First-principles data

GFN1-xTB (tight binding) run on GaAl5P5As (space group Cm, No. 8) finished: shear modulus (Hill average) = 36.26 GPa, Young's modulus (Hill average) = 92.56 GPa, Poisson's ratio (Hill average) = 0.276, Vickers hardness (empirical estimate) = 5.475 GPa, longitudinal speed of sound in a polycrystal = 6.494 km/s, transverse speed of sound in a polycrystal = 3.610 km/s
PET-MAD-S 1.6+D3(BJ) (machine-learned potential) run on Au2In2Se3S (space group Pm, No. 6) finished: shear modulus (Hill average) = 13.01 GPa, Young's modulus (Hill average) = 32.84 GPa, Poisson's ratio (Hill average) = 0.262
SevenNet-0 (machine-learned potential) run on MgGaAlS2Te2 (space group P1, No. 1) finished: shear modulus (Hill average) = 13.76 GPa, Young's modulus (Hill average) = 35.65 GPa, highest zone-centre vibration of the computed cell = 380.7 cm⁻¹, Poisson's ratio (Hill average) = 0.295, longitudinal speed of sound in a polycrystal = 3.529 km/s, transverse speed of sound in a polycrystal = 1.902 km/s
MACE-MPA-0 (machine-learned potential) run on BaAlGaO4 (space group Cc, No. 9) finished: shear modulus (Hill average) = 37.45 GPa, Young's modulus (Hill average) = 96.59 GPa, highest zone-centre vibration of the computed cell = 844.7 cm⁻¹, energy of mixing from BaAl2O4 and BaGa2O4 in the Ama2 structure = 1.411 meV/atom, Poisson's ratio (Hill average) = 0.290, longitudinal speed of sound in a polycrystal = 5.352 km/s
PET-OMAD-S (machine-learned potential) run on Ba4O3F2 (space group C2/m, No. 12) finished: shear modulus (Hill average) = 19.41 GPa, Young's modulus (Hill average) = 51.61 GPa, Poisson's ratio (Hill average) = 0.330, longitudinal speed of sound in a polycrystal = 3.880 km/s, transverse speed of sound in a polycrystal = 1.956 km/s, elastic Debye temperature = 229.2 K
PET-OMAD-S (machine-learned potential) run on cadmium selenide (space group Cmc21, No. 36) finished: shear modulus (Hill average) = 14.21 GPa, Young's modulus (Hill average) = 39.01 GPa, Poisson's ratio (Hill average) = 0.373, longitudinal speed of sound in a polycrystal = 3.528 km/s, transverse speed of sound in a polycrystal = 1.587 km/s, elastic Debye temperature = 175.1 K; vs measured: CdSe (P63mc): shear modulus = 15 GPa (polycrystal, 298 K), Young's modulus = 50 GPa, Poisson's ratio = 0.37, longitudinal speed of sound = 3.68 km/s (polycrystal, 295 K, ultrasonic pulse-echo), transverse speed of sound = 1.59 km/s, Debye temperature = 181 K
GGA-PBEsol run on TlCdRhCl6 (space group P312, No. 149) finished: shear modulus (Hill average) = 7.99 GPa, Young's modulus (Hill average) = 21.39 GPa, elastic constant C11 = 43.21 GPa, elastic constant C12 = 24.85 GPa, elastic constant C13 = 15.15 GPa
PET-OMAD-S (machine-learned potential) run on ScYAl2N4 (space group P2/m, No. 10) finished: shear modulus (Hill average) = 117.0 GPa, Young's modulus (Hill average) = 292.9 GPa, Poisson's ratio (Hill average) = 0.252, longitudinal speed of sound in a polycrystal = 8.562 km/s, transverse speed of sound in a polycrystal = 4.927 km/s, elastic Debye temperature = 743.8 K